DFT results

Within HSE06, ordered Cd0.75Zn0.25Te (space group Pmm2) (remark: without LO-TO splitting) is found to have a highest zone-center phonon of 169 cm-1.

TaZnPtNi (space group I-4m2) was studied in PET-OMat-S (machine-learned potential), where its formation energy equals -0.36 eV/atom.

ZrVSn (space group P4/nmm) was studied in r²SCAN, where its volume equals 19.5 Å³/atom.

Within HSE06, ordered In0.5Al0.5As0.5Sb0.5 (space group P2221) is found to have a lowest optical phonon at the zone centre (negative if imaginary) of 48.49 cm⁻¹.

ScCoPdIn (space group F-43m) was studied in MACE-MPA-0 (machine-learned potential), where its bulk modulus equals 118 GPa.

Ba2LaO3F (space group P4/nmm) was studied in r2SCAN+D3(BJ), where its formation energy equals -3.34 eV/atom.

Within PBEsol, rock-salt indium phosphide (space group Fm-3m) (-0.5% isotropic strain within the (110) plane) (remark: without LO-TO splitting) is found to have a highest zone-center phonon of 184 cm-1. Measurements on unstrained InP (zinc blende (B3), F-43m) find a highest zone-centre phonon of 306.9 cm⁻¹ (confocal micro-Raman).

Within SevenNet-l3i5 (machine-learned potential), LaAgO3 (space group R-3c) is found to have a formation energy of -1.67 eV/atom.